platinum disulphide, freestanding sheet, strained +1.2% along both in-plane axes
functional: GFN1-xTB (tight binding)
softest optical mode frequency at q = 0 (negative if unstable): 252.7 1/cm

TiCuAl2 (R3m)
functional: r²SCAN
average DOS within approximately ±0.2 eV of the Fermi level: 0.553 states/eV per atom
average Fermi velocity: 3.211 10⁵ m/s

zinc-blende gallium monophosphide
functional: SevenNet-0 (machine-learned potential)
polycrystalline shear modulus in the Voigt-Reuss-Hill approximation: 27.47 GPa
E_VRH: 73.02 GPa
elastic stiffness constant C11: 100.2 GPa
elastic stiffness constant C12: 56.59 GPa
elastic stiffness constant C44: 32.07 GPa
isotropic Poisson ratio (VRH): 0.329
experiment: shear modulus = 56.5 GPa, Young's modulus = 142 GPa, C11 = 140.5 GPa (quoted from Yogurtcu et al. 1981), C12 = 62 GPa, C44 = 70.33 GPa (single crystal, 300 K), Poisson's ratio = 0.305 (298 K)

HfTa2Nb2C5 (P-1), ordered P-1 structure
functional: GGA-PBEsol
volume per atom: 11 Å³ per atom

ThIr2Si2 (P4/nmm), -1.5% biaxial strain in the (001) plane
functional: SevenNet-0 (machine-learned potential)
energy relative to the unstrained structure: 4.282 meV atom⁻¹
avg. in-plane stress (+ = tension): -2.674 GPa

ZrTiVN3 (P3m1), -2% biaxial strain parallel to (11-20)
functional: WC
average DOS within approximately ±0.2 eV of the Fermi level: 0.486 states/eV per atom

La2CoNi7Zn2 (P-6m2)
functional: r²SCAN
average DOS within approximately ±0.4 eV of the Fermi level: 0.770 states/eV per atom
spin polarization near EF: -38.87 %
max. atomic spin moment ms: 1.495 Bohr magnetons

HfSiO4 (I-4m2)
functional: GGA-PBE
formation enthalpy: -2.9 eV/atom
experiment: HfSiO4 (I41/amd): formation enthalpy = -2050 kJ/mol (powder, 298 K, drop solution calorimetry)

L10 PtPd (P4/mmm)
functional: vdW-DF-C09
softest optical mode frequency at q = 0 (negative if unstable): 142.9 1/cm

BaTiO3 (Amm2), +1% biaxial strain in the (010) plane
functional: GGA-PBEsol
softest optical mode frequency at q = 0 (negative if unstable): -150.7 1/cm
mean high-frequency relative permittivity: 5.936
direction-averaged n(0): 2.436
experiment: unstrained BaTiO3 (P4mm): electronic permittivity = 5.8 (from n squared); unstrained BaTiO3 (orthorhombic, Amm2): refractive index = 2.395 (at 589 nm, least principal value)

CuPt (P4/mmm), at 3 GPa
functional: CHGNet 0.3.0 (machine-learned potential)
volume per atom: 14 Å³ per atom

Fe2PtNi (Pmm2)
functional: EAM (force field)
bulk modulus B: 174 GPa

cubic RbCdF3 (Pm-3m)
functional: PBE+D4
remark: without LO-TO splitting
highest phonon wavenumber at q = 0 (without LO–TO splitting): 398 1/cm

CrNb2CN2 (Imm2)
functional: MACE-MPA-0 (machine-learned potential)
volume per atom: 10 Å³ per atom

Sn2Ge5Si5 (P3m1)
functional: TASK
calculated min. direct gap: 0.177 eV

Zr2O3Se (Pmm2)
functional: SevenNet-0+D3(BJ) (machine-learned potential)
polycrystalline shear modulus in the Voigt-Reuss-Hill approximation: 29.71 GPa
E_VRH: 79.07 GPa

hafnium germanate (P-4m2)
functional: GGA-PBE
calculated band gap Eg: 1.0 eV

Ge2N2O (Cmc21)
functional: HSE03
calculated min. direct gap: 3.864 eV

Al3As2Sb (Imm2)
functional: r2SCAN+rVV10
remark: doubtful
hole effective mass (harmonic mean over directions): 0.247 mₑ

RhCo (Imma)
functional: GGA-PBE
net magnetic moment μ: 1.0 μB per atom

Cd2SeTe (R3m)
functional: PBE+D3(BJ)
volume per atom: 32 Å³ per atom

LaNi2P2 (I4/mmm), -2% uniaxial strain along [110]
functional: GGA-PBE
remark: doubtful
length of lattice vector c: 9.745 Å
experiment: unstrained LaNi2P2 (I4/mmm): a = 4.01, c = 9.604 Å (295 K, X-ray diffraction)

MnNiAgIn (P4mm)
functional: GGA-PBE
remark: not the ground state
volume per atom: 16 Å³ per atom

Sn4GeSi7 (Pm), -2% biaxial strain parallel to (001)
functional: GFN1-xTB (tight binding)
volume per atom: 25 Å³ per atom

YSc2In2N5 (R-3m), -1% uniaxial strain along [1-100]
functional: GGA-PBEsol
hole effective mass (harmonic mean over directions): 0.416 mₑ
energy relative to the unstrained structure: 1.243 meV atom⁻¹
longitudinal stress in uniaxial tension (+) or compression (−): -3.115 GPa

PdPtTe2 (P-3m1), at 1 GPa
functional: GGA-PBE
average DOS within approximately ±0.2 eV of the Fermi level: 0.516 states/eV per atom

Hf2VCN2 (Immm)
functional: GGA-PBE
remark: doubtful
formation enthalpy: -1.3 eV/atom

Fe3NiB2 (Fmm2)
functional: GGA-PBEsol
longest center-to-vertex distance in the Fe coordination polyhedron: 2.657 Å

Sc2Al3B3N8 (Pm)
functional: r²SCAN
hole effective mass (harmonic mean over directions): 1.364 mₑ

SnGeSi (P-3m1)
functional: DFT-LDA
calculated band gap Eg: 0.0 eV

cubic Cs3Sb (Fm-3m), -1% uniaxial strain along [110]
functional: PET-OMat-S (machine-learned potential)
energy relative to the unstrained structure: -0.093 meV atom⁻¹
longitudinal stress in uniaxial tension (+) or compression (−): 0.023 GPa

LiHgPO4 (Pnma)
functional: PET-OMat-S (machine-learned potential)
volume per atom: 13 Å³ per atom
experiment: LiHgPO4 (P-421m): volume = 12.14 Å³/atom (293 K, diffraction)